{"formula": "TlBaAg2Te4 (thallium barium silver telluride)", "sg": "I4mm", "xc": "r²SCAN", "shear modulus of elasticity [GPa]": 15, "Young's modulus of elasticity [GPa]": 39}
{"formula": "Sc3AsTe2", "sg": "C2/m", "xc": "PBEsol", "magnetic moment [μB/atom]": 0.00}
{"formula": "NaC3ON3", "sg": "Pbca", "xc": "r2SCAN+rVV10", "mean atomic volume [A^3/atom]": 14.2}
{"formula": "Ti4N3", "sg": "R-3m", "case": "interstitial Fe", "xc": "OFR2", "binding energy Eb of one inserted Fe atom [eV]": -2.48, "V(host + one Fe atom) − V(host) [Å3]": 12.3, "change in total cell magnetisation on addition of one iron atom [μ_B]": 0.00}
{"formula": "Sr2HoBiO6 (strontium holmium bismuth oxide)", "sg": "P21/c", "xc": "PBEsol", "ΔHf [eV/atom]": -2.53}
{"formula": "HfMoN (hafnium molybdenum nitride)", "sg": "P4/nmm", "xc": "r2SCAN+rVV10", "mean atomic volume [A^3/atom]": 13.1}
{"formula": "Ag16Hg7TiSi8O32", "sg": "P1", "xc": "r²SCAN", "magnetic moment [μB/atom]": 0.00}
{"formula": "Ru16AlSi15 (ruthenium aluminum silicide)", "sg": "Fm-3m", "xc": "r²SCAN", "ΔHf [eV/atom]": -0.68}
{"formula": "MgPSe2S", "sg": "C2/m", "xc": "r2SCAN+rVV10", "bulk modulus B0 [GPa]": 29}
{"formula": "Ba5La3Te8 (barium lanthanum telluride)", "sg": "R-3m", "xc": "r²SCAN", "calculated electronic band gap [eV]": 0.00}
{"formula": "ZnGa5O8 (zinc gallium oxide)", "sg": "F-43m", "xc": "r²SCAN", "bulk modulus B0 [GPa]": 189}
{"formula": "Mg8Ga15AlSi8As32", "sg": "I-4", "xc": "r2SCANh", "calculated SOC-corrected band gap [eV]": 1.64, "mass density [g/cc]": 4.39, "energy relative to the most stable decomposition products [meV/atom]": 14}
{"formula": "Bi4SnTe7 (bismuth tin telluride)", "sg": "P-3m1", "xc": "HSE06", "calculated minimum direct energy gap [eV]": 0.67, "calculated SOC-corrected band gap [eV]": 0.10}
{"formula": "Ca-Zn-Al compound CaZn10Al2", "sg": "Fmmm", "case": "(011) slab", "xc": "r²SCAN", "surface energy [J m-2]": 0.92}
{"formula": "NbWS4", "sg": "Pmmn", "xc": "r2SCAN+rVV10", "mass density [g/cc]": 5.95, "energy relative to the most stable decomposition products [meV/atom]": 16, "E_coh [eV/atom]": 5.63, "DOS at EF [per eV per atom]": 0.37}
{"formula": "Ti-Au-Al compound TiAuAl", "sg": "P63/mmc", "case": "(10-12) slab", "xc": "r²SCAN", "surface energy [J m-2]": 1.52}
{"formula": "Ga2GeTe", "sg": "I-42d", "xc": "r2SCAN, harmonic", "lowest zone-centre optical mode frequency calculated with r2SCAN (negative if imaginary) [1/cm]": 61, "maximum Γ-point phonon frequency ω_max (r²SCAN, no non-analytic term correction) [1/cm]": 292, "lowest r2SCAN phonon frequency at zone-boundary points q = G/2 (negative if imaginary) [1/cm]": 48, "r2SCAN most negative phonon frequency (0 if no imaginary modes) [1/cm]": 0, "phonon cutoff frequency from r2SCAN [1/cm]": 295, "average phonon frequency ⟨ω⟩ calculated with r2SCAN [1/cm]": 151}
{"formula": "CuInSeS", "sg": "I212121", "xc": "r2SCAN+rVV10", "ΔHf [eV/atom]": -0.58}
{"formula": "CaCu2Si", "sg": "P63/mmc", "case": "(0001) surface", "xc": "r²SCAN", "remark": "on the Ca side of (0001), next to Ca", "ΔE‡_diss(H2O*, r²SCAN) [eV]": 0.13, "r2SCAN energy of H2O fragments coadsorbed on neighboring sites [eV]": -3.29, "H2O dissociation TS energy (r2SCAN) [eV]": -0.633}
{"formula": "Tc-Ir compound TcIr2", "sg": "Cmcm", "case": "(130) slab", "xc": "r²SCAN", "work function [eV]": 5.08}
{"formula": "Ca2AsI", "sg": "R-3m", "measured": "volume = 31.10 Å³/atom (diffraction)", "xc": "r²SCAN", "mean atomic volume [A^3/atom]": 31.0}
{"formula": "Ni3InN (nickel indium nitride)", "sg": "Pm-3m", "case": "(100) slab", "xc": "RPBE", "hydrogen adsorption energy calculated with the RPBE functional [eV]": -0.15}
{"formula": "Nb3P", "sg": "P42/n", "xc": "r²SCAN", "bulk modulus B0 [GPa]": 204}
{"formula": "HgGa4P4Se", "sg": "R3m", "case": "Ag_Hg", "xc": "a hydrogen-like model (on r2SCAN's band mass)", "remark": "a hydrogen-like estimate", "acceptor ionisation energy (EA − EV) [eV]": 0.05, "ionisation energy of the defect's deepest level with respect to the closer band edge [eV]": 0.05}